At the rVV10 level, SnSi2P3 [No. 1] shows a mean atomic volume of 23.1 Å³ per atom.
At the WC level, Sr2CdO2Br2 [No. 12] (remark: without LO-TO splitting) shows a highest optical phonon frequency at Γ of 571 cm^-1.
According to PBEsol, SnGe2SiSe8 [No. 81] has a frequency of the lowest Γ-point optical mode (negative values denote imaginary frequencies) of 32.84 cm^-1, a mean clamped-ion dielectric constant of 7.823, an average lattice thermal conductivity at 300 K of 0.836 W/mK, an in-plane (⊥ c) lattice thermal conductivity at 300 K of 0.820 W/mK, a c-axis lattice thermal conductivity at 300 K of 0.868 W/mK and a lattice thermal conductivity (κ_xx + κ_yy + κ_zz)/3 at 300 K with one isotope per element of 0.843 W/mK.
According to optB88-vdW, Hf3TaC4 [No. 65] has a density of states N(E) averaged over approximately E_F ± 0.2 eV of 0.184 states/eV per atom.
At the r²SCAN level, Au3AsSe4 [No. 215] shows a theoretical density of 9.083 g/cm3, a mean nearest-neighbor separation of 2.648 angstrom, an a of 5.641 angstrom and a mean As-site bond distance (CN = 4) of 2.820 angstrom.
At the PBEsol level, InAl3P2As2 [No. 160] (biaxial ε_∥ = +2%, (0001) plane) shows a mean atomic volume of 23.5 Å³ per atom.
At the PBEsol level, SrAg2 [No. 12] shows a mean atomic volume of 24.5 Å³ per atom. When SrAg2 (Imma) is measured, the volume is 25.57 Å³/atom (diffraction).
According to MACE-MPA-0 (machine-learned potential), C40 TaSi2 [P6422] has a mean atomic volume of 14.5 Å³ per atom. Experiment gives it a volume of 14.47 Å³/atom (diffraction).